Calculated properties

2H-GaCuO$_{2}$, -1.5% biaxial strain in the (0001) plane
functional: HSE06+D3(BJ)
calculated direct band gap: 3.605 eV
experiment: unstrained GaCuO2 (Pna21): band gap = 1.47 eV (powder, diffuse reflectance absorption edge)

InSb$_{3}$Te$_{6}$, two-dimensional crystal
functional: PBEsol+D3
calculated direct band gap: 0.744 eV

sodalite-type Al$_{6}$Cd$_{4}$O$_{12}$S, -1% uniaxial strain along [111]
functional: PBE+D4
calculated direct band gap: 2.777 eV

PtSn$_{2}$S$_{5}$Se (#156), +1% uniaxial strain along [0001]
functional: r²SCAN+rVV10
calculated direct band gap: 1.570 eV